Q: What does PET-OMat-S (machine-learned potential) give for MoS5Zr [I4mm, #107] (2 GPa)?
A: The volume is 33.8 Å³ per atom.

Q: What does r2SCAN give for AgNiPt2Si4 [Pm, #6]?
A: The density of states within about 0.2 eV of the Fermi level is 0.350 states/eV per atom.

Q: What does rev-vdW-DF2 give for CuSe4W [P2/m, #10]?
A: The formation energy is -0.15 eV per atom.

Q: What does PBE give for a 2D slab of NbSSe (biaxial strain ε_∥ = +1%)?
A: The lowest optical phonon at the zone centre (negative if imaginary) is 148.2 cm⁻¹.

Q: What does r2SCAN give for Al2LaO6Y [I-42m, #121] ((001) biaxial strain, ε = -1.5%)?
A: The lattice constant a is 5.193 Å, the lattice constant c is 7.637 Å, the density is 6.092 g/cm³, the mean distance to the nearest neighbour is 1.988 Å, the shortest distance from Al to its first shell of neighbours is 1.872 Å and the longest distance from Al to its first shell of neighbours is 1.909 Å.

Task: estimate the PBEsol result for Si2Th3 [P4/mbm, #127] ((100) biaxial strain, ε = +2%).
Answer: density of states within about 0.2 eV of the Fermi level 0.865 states/eV per atom, energy relative to the unstrained cell 11.15 meV/atom and mean in-plane stress, positive in tension 3.415 GPa

Task: estimate the PBEsol result for LaPb3 [Pm-3m, #221].
Answer: lattice constant a 4.881 Å, density 10.86 g/cm³ and mean distance to the nearest neighbour 3.451 Å
In experiments on it, a = 4.903 Å.

Task: estimate the MACE-MPA-0 (machine-learned potential) result for NbS8Sn3 [R-3m, #166].
Answer: volume 23.7 Å³ per atom

Task: estimate the PBEsol result for Cd4GeN8Si3 [P1, #1].
Answer: hole mass (harmonic mean over directions) 1.053 m_e

Q: What does HSE06 give for a 2D slab of stannous selenide (SnSe)?
A: The calculated smallest direct gap is 1.160 eV.

Q: What does PBE+D3(BJ) give for CdO2Sn [P4mm, #99]?
A: The density is 6.415 g/cm³, the mean distance to the nearest neighbour is 2.221 Å, the lattice constant a is 3.968 Å and the mean distance from the Cd site to its 4 nearest neighbours is 2.243 Å.

Task: estimate the PBEsol result for gamma-copper monobromide.
Answer: calculated smallest direct gap 0.294 eV
Measurements on it find a band gap of 3.08 eV (direct).

Q: What does PBEsol give for germanium (Ge) [P6_3/mmc, #194]?
A: The density of states within about 0.2 eV of the Fermi level is 0.440 states/eV per atom.

Task: estimate the PET-MAD-S 1.6 (machine-learned potential) result for MoO6Re [Cmmm, #65] ((100) biaxial strain, ε = -0.75%).
Answer: volume 14.4 Å³ per atom

Task: estimate the r2SCAN result for Sr3V2O8 [R-3m] (+2.4% uniaxial strain along [0001], other dimensions held) (remark: doubtful).
Answer: hole mass (harmonic mean over directions) 2.203 m_e

Task: estimate the PBEsol result for VNb2TaO8 [Cmm2] (-0.5% biaxial strain in the (001) plane).
Answer: volume 11.3 Å³ per atom

Task: estimate the PET-OMat-S (machine-learned potential) result for CHfN2Ti2 [P-3m1, #164].
Answer: formation energy -1.52 eV per atom

Q: What does PET-OMAD-S+D3(BJ) (machine-learned potential) give for InGaAl2Sb4 [P-4m2]?
A: The bulk modulus is 52 GPa.

Q: What does r2SCAN give for Ge3PtSe3Te [P4/mmm, #123] (+2% axial strain along [110] at fixed cross-section) (remark: doubtful)?
A: The density of states within about 0.2 eV of the Fermi level is 0.225 states/eV per atom.

Q: What does GFN1-xTB (tight binding) give for InGaN2 [P3m1]?
A: The volume is 15.0 Å³ per atom.

Task: estimate the PBE+D3(BJ) result for HfS6TiZr [R3, #146].
Answer: mean electron effective mass 0.58 electron masses

Q: What does HSE06@PBE give for defect stannite zinc indium selenide [I-42m, #121]?
A: The calculated smallest direct gap is 1.679 eV.
In experiments on ZnIn2Se4 (I-42m), the band gap is 1.82 eV (film, 293 K, optical absorption).

Task: estimate the r2SCAN result for SiPb [I-4m2] (on the lattice of SiSn).
Answer: density of states within about 0.2 eV of the Fermi level 0.380 states/eV per atom and mean Fermi velocity 13.40 10⁵ m/s

Q: What does PET-MAD-S 1.6 (machine-learned potential) give for gallium(III) antimonide (GaSb)?
A: The bulk modulus is 49 GPa.
Experiment gives it a bulk modulus of 56 GPa (zincblende).